Computed values

GGA-PBEsol gives SrGeP2O8 (C2/m) (+1.2% biaxial strain in the (001) plane) a median optical transition energy E_med of 11.42 eV, an elastic strain energy of 2.091 meV/atom and an average in-plane stress (tensile positive) of 2.640 GPa.
PET-OMat-S (machine-learned potential) gives Co2In (P6_3/mmc) (remark: without LO-TO splitting) a highest-frequency Γ mode without LO–TO splitting of 255 1/cm.
GFN1-xTB (tight binding) gives WTiSSe3 (C2/m) (at 1 GPa) a calculated bandgap of 0.00 eV.
EAM (force field) gives Ti2Cu3 (I4/mmm) an atomic volume of 14.2 Å^3/atom. Experimentally, it has a volume of 13.77 Å³/atom (diffraction).